At the MACE-MPA-0 (machine-learned potential) level, wurtzite SiGe [P63mc] (+3.6% biaxial strain in the (0001) plane, other dimensions held) (remark: without LO-TO splitting) shows a highest-frequency Γ mode without LO–TO splitting of 286 cm⁻¹. Measurements on Si0.5Ge0.5 (diamond-type random alloy, Fd-3m) find a highest zone-centre phonon of 490 cm⁻¹ (film, 300 K, Raman scattering).
According to MACE-MPA-0 (machine-learned potential), InScO3 [R3m] (remark: without LO-TO splitting) has a highest-frequency Γ mode without LO–TO splitting of 613 cm⁻¹.
At the PBEsol level, anatase-type ZrO2 [I41/amd] (+3% uniaxial strain along [001], other dimensions held) (remark: without LO-TO splitting) shows a highest-frequency Γ mode without LO–TO splitting of 598 cm⁻¹. In experiments on unstrained ZrO2 (monoclinic, P21/c), the highest zone-centre phonon is 757 cm⁻¹ (highest Raman-active mode, Raman spectroscopy).
At the PET-OMAD-S (machine-learned potential) level, In3Ga2N3As2 [Imm2] (remark: without LO-TO splitting) shows a highest-frequency Γ mode without LO–TO splitting of 520 cm⁻¹.
According to PET-OMAD-S (machine-learned potential), Li3Cu3NAs [Pmmm] (remark: without LO-TO splitting) has a highest-frequency Γ mode without LO–TO splitting of 884 cm⁻¹.
At the PBEsol level, ε-FeSi (+2.4% uniaxial deformation along [001]) (remark: without LO-TO splitting) shows a highest-frequency Γ mode without LO–TO splitting of 475 cm⁻¹. Experiment gives unstrained FeSi (cubic B20, P213) a highest zone-centre phonon of 436 cm⁻¹ (Raman scattering).
According to PBEsol, matlockite (PbFCl) (at p = 6 GPa) (remark: without LO-TO splitting) has a highest-frequency Γ mode without LO–TO splitting of 316 cm⁻¹.
According to PET-OMat-S (machine-learned potential), TaNb5As3P3 [Cm] (remark: without LO-TO splitting) has a highest-frequency Γ mode without LO–TO splitting of 384 cm⁻¹.
According to PET-OMat-S (machine-learned potential), PtCoFe6 [R-3m] (remark: without LO-TO splitting) has a highest-frequency Γ mode without LO–TO splitting of 260 cm⁻¹.
At the SevenNet-0 (machine-learned potential) level, Nb3VC4 [Pm-3m] (remark: without LO-TO splitting) shows a highest-frequency Γ mode without LO–TO splitting of 484 cm⁻¹.
According to BLYP, Zn2PCl [P-4m2] (constrained to the Ni2PCl lattice) (remark: without LO-TO splitting) has a highest-frequency Γ mode without LO–TO splitting of 430 cm⁻¹.
According to PBEsol, ordered Ta0.5Nb0.5C [P-3m1] (remark: without LO-TO splitting) has a highest-frequency Γ mode without LO–TO splitting of 622 cm⁻¹.
According to revPBE+D3(BJ), Cd2HgSeTe2 [I-4m2] (remark: without LO-TO splitting) has a highest-frequency Γ mode without LO–TO splitting of 176 cm⁻¹.
At the PBEsol level, ordered Sc0.5In0.5N [P4/mmm] (-1% uniaxial deformation along [110]) (remark: without LO-TO splitting) shows a highest-frequency Γ mode without LO–TO splitting of 503 cm⁻¹.
At the PBEsol level, RuSi2 [Fm-3m] (remark: without LO-TO splitting) shows a highest-frequency Γ mode without LO–TO splitting of 270 cm⁻¹.
According to SevenNet-0 (machine-learned potential), YTaN2F2 [P-4m2] (remark: without LO-TO splitting) has a highest-frequency Γ mode without LO–TO splitting of 604 cm⁻¹.
According to PBEsol, Ta2MoGa [Fm-3m] (remark: without LO-TO splitting) has a highest-frequency Γ mode without LO–TO splitting of 211 cm⁻¹.
At the GFN1-xTB (tight binding) level, ordered In0.5Ga0.5N [P3m1] (at p = 3 GPa) (remark: without LO-TO splitting) shows a highest-frequency Γ mode without LO–TO splitting of 488 cm⁻¹.
At the r2SCAN level, SiO2 [P6_522] (remark: without LO-TO splitting) shows a highest-frequency Γ mode without LO–TO splitting of 1263 cm⁻¹. Measurements on SiO2 (rutile (stishovite), P42/mnm) find a highest zone-centre phonon of 967 cm⁻¹ (Raman scattering).
According to PBEsol, HfO2 [P4_2/nmc] ((001) biaxial strain, ε = -1%) (remark: without LO-TO splitting) has a highest-frequency Γ mode without LO–TO splitting of 696 cm⁻¹. When unstrained HfO2 (monoclinic, P21/c) is measured, the highest zone-centre phonon is 774 cm⁻¹ (highest Raman-active mode, Raman spectroscopy).
According to MACE-MPA-0 (machine-learned potential), Zr5VN6 [C2/m] (remark: without LO-TO splitting) has a highest-frequency Γ mode without LO–TO splitting of 511 cm⁻¹.
At the PBEsol+D3(BJ) level, ordered Mg0.5Zn0.5Se [P3m1] ((0001) biaxial strain, ε = +1.6%) (remark: without LO-TO splitting) shows a highest-frequency Γ mode without LO–TO splitting of 306 cm⁻¹.
According to rigid-ion Morse (force field), ordered Zr0.25Ti0.75O2 [P2] (at p = 5 GPa) (remark: without LO-TO splitting) has a highest-frequency Γ mode without LO–TO splitting of 907 cm⁻¹.
According to MACE-MPA-0 (machine-learned potential), CdHg2Se3 [C222] (remark: without LO-TO splitting) has a highest-frequency Γ mode without LO–TO splitting of 163 cm⁻¹.